[PBE] PtNiGe₂(0 1 0) slab (No. 26), 18.2 Å film: mean nearest-neighbour (NN) spacing = 2.420 Å, extent of the slab's atomic coordinates along the surface normal = 16.73 Å, shortest interatomic contact = 2.394 Å
[PBEsol] RhPtCu₆ (No. 187), neutral Cu vacancy (V_Cu) (site 2 of 2), 24-atom cell: mean radial displacement of the defect's first coordination shell (positive outward) = -0.021 Å, displacement d_max of the most displaced host atom = 0.086 Å
[PBE] WMoSSe₃ (No. 8), freestanding sheet, 1 layer (remark: doubtful): E_vac − E_CBM = 3.83 eV
[PBEsol] TaTi₃C₄ (No. 12): unit-cell edge length a = 5.317 Å, b = 3.072 Å, lattice constant c = 10.13 Å, calculated density = 7.595 g/cc, mean nearest-neighbour (NN) spacing = 2.159 Å, average distance d_avg from Ta to the 6 nearest atoms = 2.188 Å
[r²SCAN+D3(BJ)] GaS (No. 166), freestanding sheet, 1 layer: valence band maximum below the vacuum level = 6.43 eV [experiment: GaS (P63/mmc): ionisation energy = 6.5 eV]
[LDA] ordered GaAs₀.₅P₀.₅ (No. 115), neutral Ga vacancy (V_Ga) (next to 4 P), 32-atom cell: calculated widest DOS gap near the Fermi level EF = 0.865 eV, calculated energy gap between occupied and unoccupied states = 0.000 eV [experiment: undoped GaAs0.5P0.5 (alloy, F-43m): band gap = 2.0 eV (300 K)]
[PBEsol] InGa5P6 (Cm): average electron effective mass = 0.12 m_0
[r²SCAN+rVV10] zinc blende AlN(1 1 0) slab, 18.6 Å film: calculated minimum direct band gap = 3.484 eV [experiment: AlN (F-43m): smallest direct gap = 5.93 eV (film, spectroscopic ellipsometry)]
[PBE0@PBE] hexagonal CdTe(10-10) slab, 12.1 Å film: valence band maximum below the vacuum level = 6.14 eV [experiment: CdTe (F-43m): ionisation energy = 5.7 eV]
[HSE06] In₆Te₃Se₂S (No. 8): calculated VBM–CBM gap = 0.70 eV
[r²SCAN] B20 NiSi (P213), neutral Ni vacancy, 32-atom cell: electronic DOS in a window of about ±0.4 eV centered on the Fermi energy = 0.343 states/eV per atom
[r²SCAN] HfPdSi(0 0 1) slab (No. 62), 7.5 Å film: work function Φ = 3.88 eV
[PBE+D3(BJ)] BiSbSe₂ (No. 156), neutral Se-on-Bi antisite (Se_Bi) (site 2 of 3), 36-atom cell: mean radial displacement of the defect's first coordination shell (positive outward) = -0.072 Å, displacement d_max of the most displaced host atom = 0.259 Å
[PBEsol] MgCd₂ZnTe₃Se (No. 1): average electron effective mass = 0.09 m_0
[r²SCAN] LaAgAl₃ (No. 107): unit-cell edge length a = 4.357 Å, lattice constant c = 11.11 Å
[HSE06@PBE] AsPS₃ (No. 14): calculated VBM–CBM gap = 2.48 eV
[r²SCAN] C15 Be₂Cu: electronic DOS in a window of about ±0.4 eV centered on the Fermi energy = 0.152 states/eV per atom
[LDA] HfZr4O10 (I4/m), (100) surface, 8.0 Å film (remark: doubtful: it includes the strain energy of another functional's geometry): γ_surf = 2.68 J/m^2
[PBE] Ta₂MoSi₆(0 0 1) slab (No. 21), 6.5 Å film: electronic DOS in a window of about ±0.2 eV centered on the Fermi energy = 0.815 states/eV per atom
[r²SCAN] BaHg (Pm-3m), (110) surface, 8.7 Å film (remark: doubtful: it includes the strain energy of another functional's geometry): γ_surf = 0.47 J/m^2
[LDA] In₂Al₂AsSb₃ (No. 160), Cd substitutional on In (Cd_In) (site 1 of 2), 1 in 8: electronic DOS in a window of about ±0.4 eV centered on the Fermi energy = 0.108 states/eV per atom
[PBEsol] Cs2SiF6 (Fm-3m), (110) surface, 9.4 Å film: γ_surf = 0.16 J/m^2
[r²SCAN] Ni₂O₃(0001) slab (No. 167), 4.4 Å film: E_vac − E_CBM = 4.76 eV
[SevenNet-l3i5 (machine-learned potential)] MgCd4ZnSe6 (Cm), neutral Mg interstitial, 36-atom cell, from the pure elements: E_form = 0.03 eV